How well do first-principles methods describe PrZnPO (R-3m)?

Lattice constant c
- calculated, DFT-PBEsol: 30.52 Å
- measured: 31.054 Å

Lattice constant a
- calculated, DFT-PBEsol: 3.914 Å
- measured: 3.986 Å